When Th2As3S (P21/m) is calculated with r2SCAN meta-GGA, the average volume per atom is 23 Å³/atom.
When GeSi5C6 (P3m1, #156) is calculated with r2SCAN+rVV10, the average volume per atom is 11 Å³/atom.
When Mo5N9 (P-6m2, #187) is calculated with r2SCAN meta-GGA, the average volume per atom is 10 Å³/atom.
When AgTe3 (Im-3m, #229) is calculated with r2SCAN+rVV10, the average volume per atom is 28 Å³/atom. When AgTe3 (R3m) is measured, the volume is 28.44 Å³/atom (diffraction).
We ran r2SCAN meta-GGA on Y5Cu4Zr10N20 (C2/m) and found that its average volume per atom is 14 Å³/atom.
We ran DFT (PBEsol) on Nb2VO3 (P4/mmm, #123) and found that its average volume per atom is 12 Å³/atom.
When Zr12Au4C9Bi6 (P1, #1) is calculated with r2SCAN meta-GGA, the average volume per atom is 19 Å³/atom.
We ran r2SCAN meta-GGA on La3MoN5 (I4/mcm) and found that its average volume per atom is 16 Å³/atom.